Within SCAN+rVV10, Fe₂Ni₉Pt (P4/mmm, #123) is found to have a near-Fermi-level density of states (DOS, window half-width ≈ 0.4 eV) of 0.797 states/eV per atom, a spin polarisation of the electronic states near the Fermi level of -58.96 % and a maximum spin magnetic moment on a single atom of 3.119 μ_B.
Within GGA-PBEsol, As₄Pt₄Y₃ (Immm, #71) is found to have a near-Fermi-level density of states (DOS, window half-width ≈ 0.4 eV) of 0.397 states/eV per atom.
Fe₇Nb₆ (R-3m, #166) (at a pressure of 4 GPa) was studied in HSE06, where its near-Fermi-level density of states (DOS, window half-width ≈ 0.4 eV) equals 0.600 states/eV per atom, its spin polarisation of the electronic states near the Fermi level equals 23.51 % and its maximum spin magnetic moment on a single atom equals 2.904 μ_B.
AgIn₅Y₆ (Cmmm, #65) (uniaxially strained by -0.8% along [001]) was studied in r²SCAN, where its near-Fermi-level density of states (DOS, window half-width ≈ 0.4 eV) equals 0.569 states/eV per atom.
La3Pt7Pd2 (R-3m) was studied in HSE06, where its near-Fermi-level density of states (DOS, window half-width ≈ 0.4 eV) equals 0.501 states/eV per atom.
S₈SnV₂W (P2/m, #10) was studied in rVV10, where its near-Fermi-level density of states (DOS, window half-width ≈ 0.4 eV) equals 0.642 states/eV per atom, its spin polarisation of the electronic states near the Fermi level equals 34.76 %, its VRH shear modulus G equals 25.65 GPa, its Young's modulus (Voigt–Reuss–Hill average) equals 63.84 GPa, its maximum spin magnetic moment on a single atom equals 1.173 μ_B and its ν_VRH equals 0.245.
Within r²SCAN, Au₂SnSrZn (F222, #22) (I-4m2-type ordering) is found to have a near-Fermi-level density of states (DOS, window half-width ≈ 0.4 eV) of 0.433 states/eV per atom.
Within MS1, B₄Co₃Fe₄Pt (Amm2, #38) is found to have a near-Fermi-level density of states (DOS, window half-width ≈ 0.4 eV) of 0.437 states/eV per atom, a spin polarisation of the electronic states near the Fermi level of -26.20 % and a maximum spin magnetic moment on a single atom of 2.493 μ_B.
Within r²SCAN, K₂O₆PoZr (P4/mmm, #123) (P4/mmm site ordering, fraction of unlike pairs = 33%) is found to have a near-Fermi-level density of states (DOS, window half-width ≈ 0.4 eV) of 0.301 states/eV per atom and an energy relative to the Fm-3m ordering of 76.06 meV atom⁻¹.
AgGeRh₂ (Pm-3m, #221) was studied in HISS+SOC, where its near-Fermi-level density of states (DOS, window half-width ≈ 0.4 eV) equals 0.308 states/eV per atom.
Within r²SCAN, CsCl-type AlFe (remark: doubtful: it relaxed to a cell whose proportions differ from the given one's by over 8%) is found to have a near-Fermi-level density of states (DOS, window half-width ≈ 0.4 eV) of 0.785 states/eV per atom, a spin polarisation of the electronic states near the Fermi level of -55.18 % and a maximum spin magnetic moment on a single atom of 2.098 μ_B. As measured, AlFe (Pm-3m) has an ordered moment of 0 μB (for Fe).
Within OFR2, Hf₃O₁₀V₂ (R-3m, #166) is found to have a near-Fermi-level density of states (DOS, window half-width ≈ 0.4 eV) of 0.308 states/eV per atom, a spin polarisation of the electronic states near the Fermi level of 99.41 % and a maximum spin magnetic moment on a single atom of 1.077 μ_B.
Within GGA-PBEsol, Cl₃FK₂V (Immm, #71) (ferromagnetic order) is found to have a near-Fermi-level density of states (DOS, window half-width ≈ 0.4 eV) of 0.258 states/eV per atom, a spin polarisation of the electronic states near the Fermi level of 100 % and a maximum spin magnetic moment on a single atom of 2.111 μ_B.
Within r²SCAN, Br₆KV₂ (P-31m, #162) (nonmagnetic calculation) is found to have a near-Fermi-level density of states (DOS, window half-width ≈ 0.4 eV) of 1.260 states/eV per atom and a ΔE with respect to the FM-initialized state of 1743 meV per V atom.
Within HSE06, CN₃Nb₄Ru₄ (P-1, #2) is found to have a near-Fermi-level density of states (DOS, window half-width ≈ 0.4 eV) of 0.335 states/eV per atom.
C₂Mn₂Y (I4/mmm, #139) (collinear AFM, moments changing sign from one (110) plane to the next) was studied in TASK, where its near-Fermi-level density of states (DOS, window half-width ≈ 0.4 eV) equals 0.680 states/eV per atom and its maximum spin magnetic moment on a single atom equals 1.663 μ_B.
Within HSEsol, HfMo₆P₄ (P-6m2, #187) (at a pressure of 1.5 GPa) is found to have a near-Fermi-level density of states (DOS, window half-width ≈ 0.4 eV) of 0.462 states/eV per atom.
Ag₂BiF₈Sr (P-1, #2) was studied in GGA-PBEsol, where its near-Fermi-level density of states (DOS, window half-width ≈ 0.4 eV) equals 0.477 states/eV per atom.
As₃Ga₆InN₄ (R3m, #160) (under biaxial strain of -0.5% in the (0001) plane) was studied in GGA-PBEsol, where its near-Fermi-level density of states (DOS, window half-width ≈ 0.4 eV) equals 0.127 states/eV per atom, its elastic strain energy equals 0.434 meV atom⁻¹ and its half-trace of the in-plane stress tensor (compression negative) equals -0.940 GPa.
Within LDA, AgCr₂Ni (P4/mmm, #123) (in the Cr₂NiCu lattice) is found to have a near-Fermi-level density of states (DOS, window half-width ≈ 0.4 eV) of 1.088 states/eV per atom, a maximum spin magnetic moment on a single atom of 0.601 μ_B, a magnetocrystalline anisotropy K per atom (K > 0 for an easy axis) of 0.004 meV atom⁻¹, a uniaxial magnetocrystalline anisotropy constant K_u (positive for easy axis) of 0.053 MJ/m³ and an orbital magnetic moment of the most magnetic element of 0.000 μ_B.
Within mBEEF, Sn3Pb3C4Ge2 (P3m1) (at 1 GPa) is found to have a near-Fermi-level density of states (DOS, window half-width ≈ 0.4 eV) of 0.181 states/eV per atom.
Within MGGAC, AuInNi₂ (Pm-3m, #221) is found to have a near-Fermi-level density of states (DOS, window half-width ≈ 0.4 eV) of 0.563 states/eV per atom.
Within SG4, ordered La₃In₀.₇₅Al₀.₂₅ (P4/mmm, #123) is found to have a near-Fermi-level density of states (DOS, window half-width ≈ 0.4 eV) of 1.261 states/eV per atom.
As₃GaIn₂ (C2/m, #12) was studied in GGA-PBEsol, where its near-Fermi-level density of states (DOS, window half-width ≈ 0.4 eV) equals 0.329 states/eV per atom.
Co6Mg3Al2Si (Immm) was studied in GGA-PBEsol, where its near-Fermi-level density of states (DOS, window half-width ≈ 0.4 eV) equals 0.670 states/eV per atom.
Mo₄S₆Se₄Sn (P3m1, #156) (at a pressure of 0.5 GPa) was studied in r2SCAN-L, where its near-Fermi-level density of states (DOS, window half-width ≈ 0.4 eV) equals 0.496 states/eV per atom.
Within HSE06, IrMn₃RhSe₈ (Cm, #8) (at a pressure of 1 GPa) (remark: not the ground state) is found to have a near-Fermi-level density of states (DOS, window half-width ≈ 0.4 eV) of 0.171 states/eV per atom, a spin polarisation of the electronic states near the Fermi level of 89.82 % and a maximum spin magnetic moment on a single atom of 4.441 μ_B.
Within HSE06, Ag₈P₂Sb (C2/m, #12) (in the Pd₈SbP₂ lattice) is found to have a near-Fermi-level density of states (DOS, window half-width ≈ 0.4 eV) of 0.172 states/eV per atom.
Within LDA, BaCa₂Si₄SrZn₄ (C2/m, #12) (remark: doubtful) is found to have a near-Fermi-level density of states (DOS, window half-width ≈ 0.4 eV) of 0.258 states/eV per atom.
Within AM05+SOC, Ba₂MnNbO₆ (Fm-3m, #225) (nonmagnetic calculation) is found to have a near-Fermi-level density of states (DOS, window half-width ≈ 0.4 eV) of 0.598 states/eV per atom.
D024 TiPt3 (P63/mmc) (+1% biaxial strain in the (0001) plane) was studied in r²SCAN (remark: doubtful: the average over energy may be far from the value at the Fermi level itself, and can even change the other way), where its near-Fermi-level density of states (DOS, window half-width ≈ 0.4 eV) equals 0.505 states/eV per atom.
Pb5SnS5Te (P3m1) (-1.5% biaxial strain in the (0001) plane) was studied in LDA, where its near-Fermi-level density of states (DOS, window half-width ≈ 0.4 eV) equals 0.074 states/eV per atom.